First-principles data

| Compound | Symmetry | Case | Theory | Remark | Result | lab value |
|---|---|---|---|---|---|---|
| PbGdFeTiO6 | P2_1 | - | r²SCAN | - | computed bandgap energy 1.8 eV | - |
| Ba9Zr8SnO27 | P-31m | - | r²SCAN | - | formation energy per atom -3.5 eV per atom | - |
| Rb4Pt3S5 | R-3 | - | r²SCAN | - | formation energy per atom -1.0 eV per atom | - |
| B4AsP3 | I-42m | - | HSE06 | - | formation energy per atom -0.4 eV per atom | - |
| GeTa5N4 | P-6m2 | - | G0W0@r2SCAN | - | G0W0 quasiparticle lifetime of electrons 2 eV above the Fermi level 10.6 fs; G₀W₀ IMFP for 2 eV electrons 5.1 nm; G₀W₀ IMFP for 5 eV electrons 0.9 nm; τh at 2 eV (G₀W₀) 11.0 fs; inelastic mean free path (IMFP) of 2 eV holes from G₀W₀ 3.0 nm | - |
| PbHfS3 | Cmcm | - | HSE06, on the structure from r2SCAN+rVV10 | - | high-frequency dielectric constant (HSE06) 8.82 | - |
| HfZr | R-3m | - | r2SCAN+D4 | - | magnetization M 0.0 Bohr magnetons per atom | - |
| monoclinic La2CoMnO6 | - | - | r2SCAN+U | - | shear elastic modulus 77 GPa; Young's modulus 200 GPa | - |
| Li6Zn3Ge3O4N4F4 | I-4 | - | HSE06 | - | volume 11 Å³ per atom | - |
| Lu2Si2O7 | C2/m | - | DD-r2SCANH with spin-orbit coupling | - | difference between the lowest direct and fundamental band gaps (E_dir − Eg) in DD-r2SCANH 0.00 eV | - |
| Cs2LiBi | P63/mmc | temperature: 600, bands: hse06, carriers: holes, doping: 19 | r2SCAN's bands fitted to HSE06's (with spin-orbit coupling) | - | band gap used in the calculation (HSE06 with spin-orbit coupling) 0.50 eV | - |
| Ac5Pb3Ge | P6_3/mcm | (10-11) facet | r²SCAN | - | γ_surf 0.8 J/m² | - |
| V6SiC3 | P2_1/m | - | r²SCAN | - | density ρ 5.68 g/cm^3; formation energy ΔEcp relative to the most competing phases 91 meV per atom; E_coh per atom 6.10 eV per atom; N(EF) 0.54 per eV per atom | - |
| V7SbO20 | P1 | (01-1) facet | r2SCAN+rVV10 | may be polar | γ_surf 0.7 J/m² | - |
| LiHg2InTe4 | I-4 | temperature: 300 | Boltzmann equation in PET-MAD, on a structure that the potential relaxed and DFT didn't | - | coherence fraction κC/κL at 300 K (MLIP, BTE) 6.17 %; relative contribution of four-phonon processes to the scattering of heat-carrying modes at 300 K, from the Boltzmann transport equation with a machine-learned potential 27.5 %; phonon mean free path at 50% cumulative lattice thermal conductivity at 300 K (BTE, machine-learning potential) 102.3 nm; κph(300 K) along a from Boltzmann transport with a machine-learned force field 1.04 W/(m·K); BTE-calculated LTC along the b axis at 300 K using a machine-learning force field (MLFF) 1.04 W/(m·K); κL,c(300 K) from MLIP + phonon BTE 0.95 W/(m·K) | - |
| SrTa3Ir2PtCuSn4 | R3m | - | r²SCAN | - | magnetization M 0.0 Bohr magnetons per atom | - |
| KAu5Ga8 | P-3m1 | - | r²SCAN | - | magnetization M 0.0 Bohr magnetons per atom | - |
| TaIrGe | F-43m | temperature: 300, grain: 20 | Boltzmann equation in PET-MAD, on a structure that the potential relaxed and DFT didn't | - | coherence fraction κC/κL at 300 K (MLIP, BTE) 0.44 %; relative contribution of four-phonon processes to the scattering of heat-carrying modes at 300 K, from the Boltzmann transport equation with a machine-learned potential 3.3 %; phonon mean free path at 50% cumulative lattice thermal conductivity at 300 K (BTE, machine-learning potential) 63.1 nm; κph(300 K) along a from Boltzmann transport with a machine-learned force field 30.23 W/(m·K); BTE-calculated LTC along the b axis at 300 K using a machine-learning force field (MLFF) 30.23 W/(m·K); κL,c(300 K) from MLIP + phonon BTE 30.23 W/(m·K) | - |
| La2NiSe2S2 | I4/mmm | gap: own, wavelength: 248, period: 100, width: 30, height: 150 | r2SCAN, with independent particles | - | film refractive index at 248 nm 2.88; extinction coefficient κ of the film at a wavelength of 248 nm 2.02 | - |
| MgBeS2 | I-42d | - | r2SCAN+rVV10 | - | density ρ 2.25 g/cm^3; formation energy ΔEcp relative to the most competing phases 76 meV per atom; E_coh per atom 4.36 eV per atom | - |
| CsPbF3 | Ima2 | - | r2SCAN+rVV10 | - | volume 21 Å³ per atom | CsPbF3 (Pm-3m): volume 21.77 Å³/atom (diffraction) |
| SiS2 | P42/nmc | - | r2SCAN+rVV10 | - | incompressibility 37 GPa | - |
| BaSrAu3 | Cmcm | - | the Boltzmann equation for a metal (r2SCAN, scaled by Ziman's formula, with PBEsol's spin-orbit correction) | - | Ziman resistivity ρe-ph at T = 77 K 7.71 micro-ohm cm | - |
| NdNOF4 | P21/m | - | r2SCAN+rVV10 | 4f moments left out | magnetization M 0.0 Bohr magnetons per atom | - |